Calculated properties

| Formula | Symmetry | Case | experiment | Theory | Result |
|---|---|---|---|---|---|
| VB2 | P6/mmm | on the lattice of TaB2 | - | GGA-PBE | lowest Γ-point phonon frequency excluding acoustic modes (imaginary reported as negative) 310.9 1/cm |
| calcite-type ScBO3 | R-3c | - | volume 9.93 Å³/atom (diffraction) | GGA-PBEsol | cell volume per atom 10.0 Å³/atom |
| YGaN2 | P3m1 | - | - | SevenNet-l3i5 (machine-learned potential) | elastic modulus C44 22.50 GPa; Poisson's ratio from the Hill-averaged bulk and shear moduli 0.384; aggregate compressional wave velocity VP 5.703 km s⁻¹; shear sound speed (polycrystalline) 2.479 km s⁻¹; θD^el 336.9 K |
| B2 CoAl | Pm-3m | - | - | WC | average DOS within approximately ±0.2 eV of the Fermi level 0.413 states/eV per atom; average Fermi velocity 3.257 10⁵ m/s; direction-averaged ωp 4.022 eV; direction-averaged ρλ 17.18 10⁻¹⁶ Ω m² |